DFT results

Calculations on double perovskite NaLa₂TaO₆ with AM05 (remark: doubtful: it includes the strain energy of another functional's geometry) yield a ΔEf of -3.1 eV per atom.
Calculations on tetragonal Cu₄ZrS₄ [I4̄2m, no. 121] with GGA-PBEsol yield a ΔEf of -0.6 eV per atom.
Calculations on hexagonal YRuSi [P6̄m2, no. 187] with GGA-PBEsol yield a ΔEf of -0.6 eV per atom.
Calculations on hexagonal Hf₄AlB₂Te [P6̄m2, no. 187] with MACE-MPA-0 (machine-learned potential) yield a ΔEf of -0.6 eV per atom.
Calculations on monoclinic Zn₂GaAl₂ [P2/m, no. 10] with PET-OMat-S (machine-learned potential) yield a ΔEf of 0.1 eV per atom.
With rev-vdW-DF2, we obtain for monoclinic Ge₂STeSe₂ [Cm, no. 8] a ΔEf of -0.2 eV per atom.
Calculations on HfPdAgGa [F-43m] with LDA (remark: doubtful: it includes the strain energy of another functional's geometry) yield a ΔEf of -0.4 eV per atom.
With GGA-PBEsol, we obtain for Ba2HgBiSb [P21/m] a ΔEf of -0.8 eV per atom.
Calculations on cubic InB₃N₄ [P4̄3m, no. 215] with LDA (remark: doubtful: it includes the strain energy of another functional's geometry) yield a ΔEf of -0.5 eV per atom.
In experiments on TiSi2 (Fddd), the formation enthalpy is -170 kJ/mol (give or take 0.029, by high-temperature calorimetry). With GGA-PBEsol, we obtain for C40 titanium disilicide a ΔEf of -0.7 eV per atom.
With r²SCAN, we obtain for tetragonal TaZr₂C₃ [P4/nmm, no. 129] a ΔEf of -1.0 eV per atom.
With r²SCAN, we obtain for GeSi9 [I-4] a ΔEf of 0.0 eV per atom.